First-principles data

crystal, space group, system, functional, remark, result, expt.
AuNaTe, "P2₁/m, #11", -, r²SCAN+rVV10, -, volume 28.4 Å³/atom, AuNaTe (P63/mmc): volume 25.54 Å³/atom (diffraction)
Zr₅F₁₆, "P4/nnc, #126", -, r2SCAN, -, density 5.18 g/cm³; energy above competing phases 71 meV/atom; cohesive energy 5.81 eV/atom, -
MnLi₂F₆, "P321, #150", -, r²SCAN+U, -, computed band gap 3.82 eV, -
WMoTe4, Pm, no spin, HSE06, -, volume 27.7 Å³/atom, -
FeNiLi₂O₄, "P2/m, #10", -, r²SCAN+U, -, volume 8.8 Å³/atom, -
BiPO₄, "I4₁/a, #88", -, r²SCAN+rVV10, -, energy of formation -2.11 eV/atom, "BiPO4 (monoclinic, P21/c): formation enthalpy -2.026 eV/atom"
RuV₁₄As, "Pm3̄m, #221", -, r2SCAN, -, volume 13.2 Å³/atom, -
YbRh2B2C, I4/mmm, -, r2SCAN, -, volume 12.2 Å³/atom, -
VThN₃, "Pmc2₁, #26", -, r2SCAN, -, volume 12.0 Å³/atom, -
Ni₃Na₂S₄, "Fddd, #70", -, r2SCAN, -, volume 18.0 Å³/atom, -
Y₄N₂S₃, "C2/m, #12", -, r²SCAN+rVV10, -, energy of formation -2.27 eV/atom, -
InAg₅Li₂, "P4/mmm, #123", -, r2SCAN, -, volume 17.1 Å³/atom, -
MgLiBN₂, "I4̄m2, #119", -, r2SCAN, -, density 1.85 g/cm³; energy above competing phases -17 meV/atom; cohesive energy 4.89 eV/atom, MgLiBN2 (tetragonal): density 1.81 g/cm³ (X-ray density)
TaTlSe₂, "P6̄m2, #187", -, PBEsol, -, phonon-limited resistivity at 300 K along the best direction 102.79 μΩ cm; ratio of the highest to the lowest resistivity by direction 1.06; phonon-limited resistivity at 77 K by Ziman's formula 24.37 μΩ cm; rise of the phonon-limited resistivity with temperature at 300 K 0.34 % per K; Drude lifetime of the electrons at 300 K 10.5 fs; plasma energy in PBEsol 2.08 eV, -
Pd2Te4Se3, P3m1, -, "r²SCAN+rVV10, from the optical spectrum", -, plasma energy of the free electrons 3.05 eV, -
Zn₂LiBO₄, "Pmc2₁, #26", -, r2SCAN, -, net moment 0.00 μB/atom, -
Nb₂Ti, "P3̄m1, #164", -, r2SCAN, -, volume 17.7 Å³/atom, -
SrBa₂Cl₆, "I4/mmm, #139", -, r²SCAN+rVV10, -, lowest optical vibration 50 cm⁻¹; top vibration frequency 218 cm⁻¹, -
Sc(SCN)Cl2, Pmc21, -, r²SCAN+rVV10, -, energy of formation -1.30 eV/atom, -
MoGaB, I41/amd, -, PBEsol, -, "mean linear thermal expansion at 300 K in the full quasi-harmonic approximation by PBEsol 8.5 10⁻⁶/K; share of the other modes' expansion at 300 K that stiffening modes cancel, by PBEsol 0.0 %", -
LaPo, "P6̄m2, #187", -, r²SCAN+rVV10, -, largest atomic moment 0.35 μB; magnetisation 0.14 T; size of the spin polarisation at Fermi level 8 %; lead of parallel spins over the best other order 5 meV per magnetic atom, -
RhK₂C₂, "P3̄m1, #164", -, r²SCAN+rVV10, -, energy of formation 0.22 eV/atom, -
CeLiGe, "P6̄2m, #189", -, r2SCAN, the magnetic order is undecided, net moment 0.00 μB/atom, -
Zn₃Ni, "I4/mmm, #139", -, r2SCAN, -, phonon-limited resistivity at 300 K along the best direction in r2SCAN 7.66 μΩ cm; ratio of the highest to the lowest resistivity by direction in r2SCAN 1.66; phonon-limited resistivity at 77 K by Ziman's formula in r2SCAN 1.61 μΩ cm; rise of the phonon-limited resistivity with temperature at 300 K in r2SCAN 0.35 % per K; Drude lifetime of the electrons at 300 K 13.6 fs; plasma energy in r2SCAN 6.39 eV, -
ZrInS₂, "R3̄m, #166", -, r2SCAN, -, density 4.68 g/cm³; energy above competing phases 57 meV/atom; cohesive energy 4.79 eV/atom; states at Fermi level 0.50 per eV per atom, -
Sn₂AgLi₂, "I4₁/amd, #141", -, r2SCAN, -, redness a* less yellowness b* 19, -
Dy4TiS6, C2/m, -, r2SCAN, -, energy of formation -2.22 eV/atom, -
SeO₂, "P2₁2₁2₁, #19", -, the Bethe-Salpeter equation (on r²SCAN's bands), -, binding energy of the lowest singlet exciton by the Bethe-Salpeter equation 1.106 eV; height of the first bright exciton above the lowest singlet 112 meV; separation of the lowest singlet from the first that isn't dark 112 meV; total oscillator strength of the first bright exciton 2.48 per nm³; best-polarised oscillator strength of the first bright exciton 7.4 per nm³; height of the lowest singlet exciton above the lowest triplet 471.9 meV, -
Ga₂Nb₃, "P4/mbm, #127", -, "PBEsol, quasi-harmonic to first order", -, mean linear thermal expansion at 300 K by PBEsol 7.1 10⁻⁶/K; mean linear thermal expansion from 300 to 1000 K by PBEsol 7.6 10⁻⁶/K; mean Grüneisen parameter at 300 K by PBEsol 1.63; thermal pressure coefficient at 300 K by PBEsol 3.84 MPa/K, -
Ag2CdTiS4, I-4, -, r²SCAN+rVV10, -, computed band gap 1.30 eV, -
La₂GeI₂, "R3̄m, #166", temperature: 300, "Boltzmann equation in PET-MAD, on a structure that the potential relaxed and DFT didn't", -, "mean lattice thermal conductivity at 300 K by the Boltzmann equation in a learned potential 3.09 W/(m K); lattice thermal conductivity in its best direction at 300 K by the Boltzmann equation in a learned potential 4.49 W/(m K); lattice thermal conductivity in its worst direction at 300 K by the Boltzmann equation in a learned potential 0.28 W/(m K); ratio of the best direction's lattice thermal conductivity to the worst's at 300 K by the Boltzmann equation in a learned potential 16.01; mean lattice thermal conductivity with one isotope of each element at 300 K by the Boltzmann equation in a learned potential 3.10 W/(m K); mean width of the phonons, as a share of their frequency, at 300 K by the Boltzmann equation in a learned potential 1.3 %", -
In₂S₂Br, "C2/m, #12", -, r2SCAN, -, mean electron mass 0.39 m_e, -